[HSE] triclinic SnCuF₆ [P1̄], -4.5% [010] uniaxial strain, lateral dimensions fixed: net magnetic moment μ = 0.12 μ_B/atom
[rev-vdW-DF2] FeTaO4 [F222]: net magnetic moment μ = 0.00 μ_B/atom
[rSCAN] cubic GaIr₂V [Fm3̄m]: net magnetic moment μ = 0.50 μ_B/atom
[HSE] orthorhombic Ga₂Fe₂RhCo₃ [Fmmm]: net magnetic moment μ = 1.36 μ_B/atom
[LDA (VWN)] trigonal AgCu₂Ru₃ [P3m1]: net magnetic moment μ = 0.00 μ_B/atom
[LDA+SOC] monoclinic NiCoPt₂ [C2/m]: net magnetic moment μ = 0.75 μ_B/atom
[r2SCAN+rVV10] CuNiGe3O8 [Cm], -2.25% biaxial strain in the (100) plane: net magnetic moment μ = 0.23 μ_B/atom
[GGA-PBEsol] Heusler SnCo₂Ti [Fm3̄m]: net magnetic moment μ = 0.50 μ_B/atom; vs experimental value: saturation moment per atom 0.4875 μB (L2_1 full Heusler)